Simulation summary

At the MACE-MPA-0 (machine-learned potential) level, orthorhombic NbTa$_{2}$Si$_{6}$ (niobium tantalum silicide) [C222] shows a Hill-averaged shear modulus G$_{H}$ of 154.3 GPa and a polycrystalline Young's modulus (Hill) of 383.0 GPa.

According to DFT-LDA, tetragonal ScGaN$_{2}$ (scandium gallium nitride) [P4/mmm] (in the unit cell of ScAlN$_{2}$) has a Hill-averaged shear modulus G$_{H}$ of 176.9 GPa, a polycrystalline Young's modulus (Hill) of 438.2 GPa, an elastic stiffness constant C$_{11}$ of 536.1 GPa, an elastic stiffness constant C$_{12}$ of 140.0 GPa, an elastic stiffness constant C$_{13}$ of 165.2 GPa and an elastic stiffness constant C$_{33}$ of 502.6 GPa.

At the SevenNet-l3i5 (machine-learned potential) level, Hf3Zr2N5 [Immm] shows a Hill-averaged shear modulus G$_{H}$ of 121.2 GPa, a polycrystalline Young's modulus (Hill) of 314.0 GPa, a Poisson's ratio (Hill) of 0.295, a longitudinal wave velocity of the polycrystalline aggregate of 6.160 km s⁻¹, a transverse elastic wave velocity in the polycrystal of 3.319 km s⁻¹ and an elastic-constant Debye temperature T$_{D}$ of 483.3 K.

In the lab, GaS (P63/mmc) shows a C11 of 157 GPa (β, single crystal, Brillouin scattering), a C12 of 33 GPa (295 K, ultrasound) and a C13 of 14.3 GPa (single crystal). According to DFT-LDA, 2H-GaS has a Hill-averaged shear modulus G$_{H}$ of 23.73 GPa, a polycrystalline Young's modulus (Hill) of 59.16 GPa, an elastic stiffness constant C$_{11}$ of 125.7 GPa, an elastic stiffness constant C$_{12}$ of 33.01 GPa and an elastic stiffness constant C$_{13}$ of 12.19 GPa.